{"compound": "TaWMoS6", "space_group": "Cm", "system": "2D slab, 1-layer-thick film", "method": "r2SCAN+D3(BJ)", "mean density of states in a window of roughly ±0.2 eV centred on E_F [states/eV per atom]": 0.282}
{"compound": "ordered Hf0.5Zr0.5", "space_group": "P-6m2", "system": "neutral Hf-on-Zr antisite, 36-atom simulation cell", "method": "GGA-PBEsol", "average outward displacement of the defect's nearest neighbors [angstrom]": -0.008, "displacement d_max of the most displaced host atom [angstrom]": 0.009}
{"compound": "2H-CuGaO2", "space_group": "P63/mmc", "system": "(11-20) surface, 6.0 Å film", "method": "SevenNet-l3i5 (machine-learned potential)", "specific surface energy [J/m^2]": 0.77}
{"compound": "ordered Si0.625Ge0.375", "space_group": "P-43m", "method": "GGA-PBE", "calculated bandgap [eV]": 0.53}
{"compound": "LuAl3", "space_group": "P63/mmc", "method": "r²SCAN", "mean density of states in a window of roughly ±0.4 eV centred on E_F [states/eV per atom]": 0.325}
{"compound": "Cs2NF", "system": "(100) thin film, film thickness ~7 Å, plane indexed on the ordered lattice, K replacing the outermost Cs atoms", "method": "PW91", "vacuum work function [eV]": 1.46}
{"compound": "Mo4FeCoB4", "space_group": "P4/m", "system": "Ga substituting for B, 25% Ga", "method": "GGA-PBE", "lattice parameter along the a axis [angstrom]": 6.014, "c-axis lattice parameter [angstrom]": 3.190, "mean dopant–nearest-neighbour distance [angstrom]": 2.211, "atomic volume change ΔΩ/Ω_0 [%]": 10.53}
{"compound": "Ga5N4As", "space_group": "Cm", "method": "PBE+D3(BJ)", "mean density of states in a window of roughly ±0.4 eV centred on E_F [states/eV per atom]": 0.052}
{"compound": "brucite-type H2FeO2", "method": "rev-vdW-DF2", "lattice parameter along the a axis [angstrom]": 3.170, "c-axis lattice parameter [angstrom]": 4.613, "crystallographic density D_x [g/cm³]": 3.716, "nearest-neighbor distance averaged over all atoms [angstrom]": 1.209, "average interlayer spacing [angstrom]": 4.613, "experiment": "a = 3.262, c = 4.596 Å (hexagonal), density = 3.4 g/cm³ (given as specific gravity)"}
{"compound": "ordered HfSTe0.75Se0.25", "space_group": "P1", "method": "r2SCAN+D3(BJ)", "remark": "doubtful: the gap is so narrow that the bands may be inverted", "average electron effective mass [mₑ]": 0.53}
{"compound": "rutile ZnF2", "space_group": "P42/mnm", "method": "GGA-PBEsol", "static dielectric constant ε_0": 7.8}
{"compound": "Mg2Zn3CdSSe5", "space_group": "P3m1", "method": "r2SCAN+rVV10", "enthalpy of formation [eV atom⁻¹]": -1.01}
{"compound": "Y4P2Se3", "space_group": "P-43m", "method": "PET-MAD-S 1.6 (machine-learned potential)", "bulk modulus B [GPa]": 48}
{"compound": "MgV2O6", "space_group": "Amm2", "method": "GGA-PBEsol", "static dielectric constant ε_0": 13.3}
{"compound": "Al2AsSb", "space_group": "Cm", "method": "optB88-vdW", "G_Hill [GPa]": 34.70, "VRH-averaged elastic modulus E [GPa]": 86.37}
{"compound": "LaNi2B2C", "space_group": "I4/mmm", "system": "(100) surface plane, d_slab = 7.6 Å", "method": "GGA-PBE", "nearest-neighbor distance averaged over all atoms [angstrom]": 1.869, "slab thickness between the outermost nuclei [angstrom]": 5.863, "shortest interatomic contact [angstrom]": 1.464}
{"compound": "orthorhombic tridymite (SiO2)", "space_group": "C2221", "method": "GGA-PBE", "lattice parameter along the a axis [angstrom]": 5.033, "b [angstrom]": 8.904, "c-axis lattice parameter [angstrom]": 8.413, "crystallographic density D_x [g/cm³]": 2.117, "nearest-neighbor distance averaged over all atoms [angstrom]": 1.631, "shortest interatomic contact [angstrom]": 1.625, "experiment": "a = 5.034, b = 8.755, c = 8.212 Å (diffraction, on the paper's own axes), density = 2.26 g/cm³ (α-tridymite, natural mineral)"}
{"compound": "hcp Ti", "system": "(0001) surface plane, d_slab = 11.5 Å", "method": "GGA-PBE", "specific surface energy [J/m^2]": 1.96, "experiment": "Ti (P63/mmc): mean surface energy = 1.7 J/m²"}
{"compound": "ordered Hf0.5Zr0.5O2", "space_group": "P21/m", "system": "(010) surface plane, d_slab = 5.4 Å", "method": "GGA-PBEsol", "ionization energy [eV]": 5.20}
{"compound": "ordered PbZr0.5Ti0.5O3", "space_group": "P4mm", "system": "Nb replacing Zr, substituted fraction x = 1/4", "method": "GGA-PBE", "remark": "doubtful", "total spin moment per cell [μ_B]": 0.000, "maximum atom-resolved spin moment [μ_B]": 0.000}
{"compound": "zircon-type CaCrO4", "system": "neutral Ca-site vacancy, 36-atom supercell, referenced to the pure elements", "method": "GGA-PBE", "ΔE_f [eV]": 10.86}
{"compound": "HfPtS2Te2", "space_group": "Pm", "system": "2D slab, 1-layer-thick film", "method": "PBE+D3(BJ)", "mean density of states in a window of roughly ±0.2 eV centred on E_F [states/eV per atom]": 0.290}
{"compound": "Ta3Ge4Si2", "space_group": "C222", "system": "(001) surface plane, d_slab = 6.7 Å", "method": "GGA-PBE", "mean density of states in a window of roughly ±0.2 eV centred on E_F [states/eV per atom]": 0.979}
{"compound": "YAlO3", "space_group": "R-3c", "system": "(11-20) surface plane, d_slab = 7.9 Å", "method": "r²SCAN", "CBM depth below vacuum [eV]": 2.09}
{"compound": "Zr6CN3", "space_group": "R3", "system": "neutral C-on-N antisite (site 3 of 3), 30-atom supercell, referenced to the pure elements", "method": "MACE-MPA-0 (machine-learned potential)", "ΔE_f [eV]": 1.71}
{"compound": "ordered Ga0.5Al0.5N", "space_group": "P3m1", "system": "neutral N-site vacancy (next to 3 Al and 1 Ga), 36-atom simulation cell", "method": "GGA-PBEsol", "total spin moment per cell [μ_B]": 0.998, "maximum atom-resolved spin moment [μ_B]": 0.163}
{"compound": "TaNbO5", "space_group": "Pmc21", "method": "HSE", "calculated bandgap [eV]": 4.10}
{"compound": "WCrSi4", "space_group": "Cmmm", "method": "LDA", "wavenumber of the lowest-lying optical phonon at the Brillouin zone centre (negative if imaginary) [cm-1]": 184.1}
{"compound": "anatase-type ZrO2", "space_group": "I41/amd", "system": "(110) surface, 7.1 Å film", "method": "rSCAN", "CBM depth below vacuum [eV]": 2.41, "experiment": "ZrO2 (phase not stated): electron affinity = 2.4 eV"}
{"compound": "NaNO2", "space_group": "Imm2", "system": "Se replacing N, substituted fraction x = 1/8", "method": "GGA-PBEsol", "substitutional energy [eV]": -0.20}
{"compound": "MgPb", "space_group": "Pmma", "system": "(100) surface, 13.3 Å film", "method": "GGA-PBEsol", "specific surface energy [J/m^2]": 0.47}
{"compound": "SrZn2N2", "space_group": "P2/m", "system": "(110) surface plane, d_slab = 10.2 Å", "method": "GGA-PBEsol", "CBM depth below vacuum [eV]": 3.25}